DFT results

According to hybrid DFT (HSE06), a sheet of VSnS4 has a maximum local spin moment of 1.216 Bohr magnetons.
At the DFT (PBEsol) level, Gd2SiMoO8 [I-4] (-1.5% biaxial strain in the (001) plane) shows a maximum local spin moment of 6.786 Bohr magnetons, a total energy per atom referenced to zero strain of 5.537 meV atom⁻¹ and a ⟨σ∥⟩ (tension positive) of -4.805 GPa.
According to DFT (PBE), MnZnSSe [Cm] has a maximum local spin moment of 4.064 Bohr magnetons.
According to DFT (r2SCAN), MoAl2 [Fm-3m] (remark: doubtful) has a maximum local spin moment of 1.745 Bohr magnetons.
According to DFT (PBEsol), trigonal copper chromium disulfide [P-3m1] has a maximum local spin moment of 2.695 Bohr magnetons. In the lab, CuCrS2 (R3m) shows an ordered moment of 2.37 μB (for Cr, by neutron diffraction).
According to DFT (r2SCAN), orthorhombic Ba3Fe2O5 [Immm] has a maximum local spin moment of 3.550 Bohr magnetons.
According to PBE+U, Li4Fe3WO8 [R-3m] has a maximum local spin moment of 3.720 Bohr magnetons.
According to DFT (PBE), rhombohedral TiBiSc2O6 [R32] (at a pressure of 2 GPa) has a maximum local spin moment of 0.265 Bohr magnetons.